SOGGA run on Heusler YPd2Sn, at 7.5 GPa finished: atomic volume = 17.6 Å³/atom; vs measured: YPd2Sn (Fm-3m) at ambient pressure: volume 18.96 Å³/atom (diffraction)
vdW-DF3-opt2 run on Be1 S2 Se1 Te1 Zn3 in Pmm2 finished: E_form = -0.71 eV atom⁻¹
DFT (LDA) run on CuAu2AgIn in P3m1 finished: near-Fermi-level density of states (DOS, window half-width ≈ 0.2 eV) = 0.290 states/eV per atom
PET-OMAD-S (machine-learned potential) run on Ge1 La4 Ru4 Si3 in I4mm finished: S-wave velocity of the polycrystalline material = 2.261 km/s, Debye temperature ΘD from the average sound velocity = 272.1 K
BEEF-vdW run on Al1 Ni1 Rh1 Ti1 in F-43m (remark: without LO-TO splitting) finished: top zone-centre optical mode = 301 cm⁻¹
MACE-MPA-0 (machine-learned potential) run on Cu1 O8 Te2 Y1 in P-1 (remark: doubtful: it relaxed to a cell whose proportions differ from the given one's by over 8%) finished: lowest zone-center optical phonon frequency (negative if imaginary) = -54.44 cm⁻¹
DFT-r2SCAN run on Ni1 Si2 Y2 Zn1 in Pmm2, at 2.5 GPa finished: near-Fermi-level density of states (DOS, window half-width ≈ 0.2 eV) = 0.531 states/eV per atom
DFT-r2SCAN run on Cd1 Mg1 P4 Si2 in I-4, -1.2% (001) biaxial strain finished: atomic volume = 20.9 Å³/atom
PET-OMat-S+D3(BJ) (machine-learned potential) run on Hf1 O2 in Pmn21 finished: Tr(κL)/3 at room temperature = 11.99 W/(m K), isotropic average of the lattice thermal conductivity tensor at room temperature in the absence of isotopic disorder = 12.03 W/(m K); vs measured: Hf1 O2 (phase not stated): thermal conductivity 1.73 W/(m K) (ceramic)
LAK run on O4 W1 Y1 in Cmmm, under biaxial strain of -3% in the (001) plane, other dimensions fixed finished: near-Fermi-level density of states (DOS, window half-width ≈ 0.2 eV) = 0.389 states/eV per atom
DFT-PBEsol run on Au1 Ca1 Sr3 in Pm-3m (remark: without LO-TO splitting) finished: top zone-centre optical mode = 149 cm⁻¹
DFT-PBEsol run on MgCd3Zn2Se6 in P3m1, +0.8% biaxial strain in the (11-20) plane finished: strain-induced change in total energy = 0.848 meV atom⁻¹, mean in-plane stress (negative in compression) = 0.661 GPa
DFT-r2SCAN run on Pd3 Sc2 Y1 in P4/mmm finished: near-Fermi-level density of states (DOS, window half-width ≈ 0.2 eV) = 0.592 states/eV per atom, ħω_p (directional average) = 6.001 eV, free-carrier plasma energy in the ab plane = 6.110 eV, c-axis Drude plasma frequency = 5.777 eV, ⟨ρλ⟩ (orientational average) = 9.246 10⁻¹⁶ Ω m², resistivity–mean free path product in the basal plane = 9.149 10⁻¹⁶ Ω m²
DD-RSH-CAM run on Be1 S2 Zn1 in R3m, +1.6% (0001) biaxial strain finished: calculated band-gap energy = 4.57 eV
PET-OMat-S (machine-learned potential) run on As1 Ga1 Na1 in C2/m finished: atomic volume = 24.0 Å³/atom
N12 run on PbHgSnS3 in P3m1 finished: E_form = -0.22 eV atom⁻¹